According to SOGGA, half-Heusler AsCdNa has a volume of 22.8 Å³/atom. In experiments on AsCdNa (Pnma), the volume is 22.71 Å³/atom (diffraction).
According to r2SCAN, wurtzite gallium nitride (No. 186) (+1% biaxial strain parallel to (11-20)) has a long-wavelength refractive index (mean over directions) of 2.345. Experimentally, unstrained GaN (wurtzite, P63mc) has a refractive index of 2.4 (at 555 nm, 300 K).
At the HSE06 level, Ag2HgSiTe4 (I-42m) shows a density of 6.257 g/cm³, a mean distance to the nearest neighbour of 2.640 Å, a lattice constant a of 6.300 Å, a lattice constant c of 12.77 Å and a mean distance from Ag to its 4 nearest neighbours of 2.785 Å.
At the r2SCAN level, AgBaLaS3 (No. 63) (-1.5% [001] uniaxial strain) shows a calculated smallest direct gap of 2.441 eV.
According to MACE-MPA-0 (machine-learned potential), Be2CdS5Zn2 (No. 160) (+1% biaxial strain parallel to (11-20)) has an energy relative to the unstrained cell of 1.690 meV/atom and a mean in-plane stress, positive in tension of 1.419 GPa.
According to BEEF-vdW, BeK2O2 (No. 139) has a calculated smallest direct gap of 2.775 eV.
At the PBEsol level, copper(II) sulfide (CuS) (No. 186) (-1.2% biaxial strain parallel to (0001)) shows a density of states within about 0.4 eV of the Fermi level of 0.737 states/eV per atom, an energy relative to the unstrained cell of 1.950 meV/atom and a mean in-plane stress, positive in tension of -1.425 GPa.
At the rVV10 level, NbSe4Ti (No. 10) (+2% biaxial strain parallel to (001)) shows a density of states within about 0.2 eV of the Fermi level of 0.599 states/eV per atom, an energy relative to the unstrained cell of 7.056 meV/atom and a mean in-plane stress, positive in tension of 2.397 GPa.
At the OFR2 level, ordered Ba0.25Sr0.75Al2 (No. 156) (cell parameters taken from BaCa3Al8) shows a density of states within about 0.4 eV of the Fermi level of 0.470 states/eV per atom.
At the PBEsol level, CdK2O4Pb (No. 10) shows a transverse speed of sound in a polycrystal of 2.520 km/s and an elastic Debye temperature of 337.5 K.
At the PET-MAD-S 1.6+D3(BJ) (machine-learned potential) level, F7HMgSrZn2 (No. 38) shows a volume of 12.6 Å³/atom.
At the PBEsol level, AlBiO3 (No. 8) shows a volume of 11.8 Å³/atom.
At the MACE-MPA-0 (machine-learned potential) level, AuNiSn4 (No. 123) shows a highest zone-centre vibration of the computed cell of 149.9 cm⁻¹.
According to LDA, Ge2S8SiSn (No. 81) (cell parameters taken from SnGe2SiSe8) has a calculated smallest direct gap of 2.168 eV.
According to RS-DDH, K3LiO2Rb2Te (No. 25) has a calculated smallest direct gap of 3.185 eV.
According to r2SCAN, In4SbPBi2 (I-4) (+3% biaxial strain in the (001) plane) has a lattice constant a of 6.693 Å, a lattice constant c of 12.47 Å, a density of 6.125 g/cm³, a mean distance to the nearest neighbour of 2.728 Å, a shortest distance from Sb to its first shell of neighbours of 2.854 Å and a longest distance from Sb to its first shell of neighbours of 2.854 Å.
At the HSE06 level, CaInGeH (P3m1) shows a density of 4.639 g/cm³, a mean distance to the nearest neighbour of 2.249 Å, a lattice constant a of 4.344 Å, a lattice constant c of 5.007 Å and a mean distance from the Ca site to its 3 nearest neighbours of 2.547 Å.
At the LDA level, AuLiO2Sc2Te2 (No. 115) shows a volume of 16.9 Å³/atom.
At the r2SCAN level, scandium tantalate (ScTaO4) (No. 12) shows a calculated band gap of 4.15 eV.
According to r2SCAN, MgCdZn4S6 (Pmm2) has a volume of 21.0 Å³/atom.
At the r2SCAN level, Cl4CuSr (No. 140) (remark: not the ground state) shows a volume of 25.0 Å³/atom.
At the r2SCAN level, MnPd5 (No. 189) (remark: not the ground state) shows a transverse speed of sound in a polycrystal of 2.187 km/s and an elastic Debye temperature of 297.5 K.
At the r2SCAN level, Cd2HgSe6Zn3 (No. 156) shows a mean electron effective mass of 0.08 m_e.
At the LDA level, CdHg3Se3Te (No. 160) shows a formation energy of -0.23 eV/atom.